Computed values

orthorhombic ordered Sn0.5Si0.5O2 (Cmmm), (010) surface, 12.9 Å film by WC → ionization energy 7.4 eV
monoclinic copper germanium sulphide, (010) surface, 5.6 Å film by r2SCAN → ionization energy 5.3 eV
triclinic Hf3SnGe2Si2O16 (P1) by PBE (remark: doubtful: it includes the strain energy of another functional's geometry) → energy of mixing from Sn2GeSiO8 and Hf2GeSiO8 in the C2 structure 13.05 meV/atom
monoclinic BiSbS2Te (P2/m) by PBE+D3(BJ) → calculated band gap 0.8 eV
zinc-blende gallium bismide, indium atom occupying a gallium lattice site, 1 in 16 by MACE-MPA-0 (machine-learned potential) → substitution energy 0.1 eV
monoclinic yttrium orthoniobate (P2/c), titanium atom occupying an yttrium lattice site, 1 in 4 by TPSS → net spin moment of the cell 1 μB, largest spin moment on one atom 0.827 μB
monoclinic Sc2InAlN4 (P2/m), manganese atom occupying a scandium lattice site (site 1 of 2), under -0.5% of biaxial strain in the (001) plane (on the ordered crystal's own axes), 1 in 8 by MACE-MPA-0 (machine-learned potential) → substitution energy 3.3 eV
monoclinic hafnium(IV) oxide, (001) surface, 5.2 Å film by PBEsol → electron affinity 2.9 eV; vs observed: HfO2 (phase not stated): electron affinity = 2.7 eV
monoclinic magnesium metavanadate (C2/m) by MS2 (remark: doubtful: it includes the strain energy of another functional's geometry) → formation energy -2.5 eV per atom; vs observed: formation enthalpy = -2202 kJ/mol (298 K)
PdPtTe2 (R3m), As substituting for Te (next to 3 Pt), 12.5% As by LDA → density of states within about 0.4 eV of the Fermi level 0.502 states/eV per atom
orthorhombic platinum monosilicide (Pnma), (001) surface, 6.0 Å film by r2SCAN → work function 4.8 eV; vs observed: PtSi (Pnma): work function = 4.97 eV
Ni2Pt6GeSi3 (Pm) by PET-OMat-S (machine-learned potential) → elastic Debye temperature 210.0 K
beta-cristobalite SiO2 (I-42d), (110) surface, 7.1 Å film by revPBE+D3(BJ) → calculated smallest direct gap 3.757 eV; vs observed: bulk SiO2 (P42/mnm): optical gap = 8.75 eV (single crystal, 290 K, optical absorption threshold)
MgZn2S3 (P3m1), (11-20) surface, 7.7 Å film by SevenNet-l3i5 (machine-learned potential) → surface energy 0.5 J/m²
tetragonal ordered Cs0.5Rb0.5Cl (P4/mmm) by r2SCAN → electron effective mass 0.42 electron masses
GeSiO4 (C2221), Ga substituting for Ge, 1 in 4 by PBE+D3 → net spin moment of the cell 1 μB, largest spin moment on one atom 0.177 μB